Calculated properties

Crystal; Space group; System; Theory; Result; experiment
C6H10O3; P32; -; GW (G0W0@HSE06); calculated smallest direct gap 8.688 eV; -
BaSrPbF₆; Imm2, orthorhombic; under uniaxial strain of +1% in the [100] direction; DFT-HSE06; "calculated smallest direct gap 6.778 eV; energy relative to the unstrained cell 0.306 meV/atom; uniaxial stress, positive in tension 0.732 GPa"; -
stannite copper zinc germanium sulfide; -; -; revPBE0; "calculated smallest direct gap 2.397 eV; median energy of the optical transitions 7.272 eV"; band gap 2.25 eV (stannite, 300 K, direct)
Ag₃P₁₁; Cm, monoclinic; (001)-plane biaxial strain: -1.5%; SCAN; calculated smallest direct gap 1.463 eV; -
BeCd5Te6; P3m1; -2.4% biaxial strain in the (11-20) plane; DFT-HSE06; calculated smallest direct gap 1.760 eV; -
Pb₂Cd₄SSe₅; P3m1, trigonal; -; B3PW91; calculated smallest direct gap 2.265 eV; -
CaIn₂PbCl₆; R3, rhombohedral; -; DFT-HSE06; "calculated smallest direct gap 4.453 eV; hole mass (harmonic mean over directions) 3.286 m_e"; -
SnSi₇C₈; R3m, rhombohedral; +2% (0001) biaxial strain, out-of-plane dimension fixed; DFT-r2SCAN; calculated smallest direct gap 2.863 eV; -
MgZnSn₂P₄O₁₆; C2/m, monoclinic; (001)-plane biaxial strain: +3%; DFT-r2SCAN; calculated smallest direct gap 3.486 eV; -
SrTaNO₂; Pmc2₁, orthorhombic; +2% [010] uniaxial strain, lateral dimensions fixed; DFT-HSE06; "calculated smallest direct gap 2.424 eV; median energy of the optical transitions 8.115 eV; energy relative to the unstrained cell 4.337 meV/atom; uniaxial stress, positive in tension 5.347 GPa"; unstrained SrTaNO2 (tetragonal perovskite, I4/mcm): band gap 2.1 eV (powder, diffuse reflectance)
BiSbSi₂O₇; C2, monoclinic; -; GW (G0W0@r2SCAN); "calculated smallest direct gap 3.880 eV; median energy of the optical transitions 9.300 eV"; -
CsNaZnS₂; C2/c, monoclinic; under uniaxial strain of +1.5% in the [100] direction; DFT-PBEsol; calculated smallest direct gap 2.455 eV; -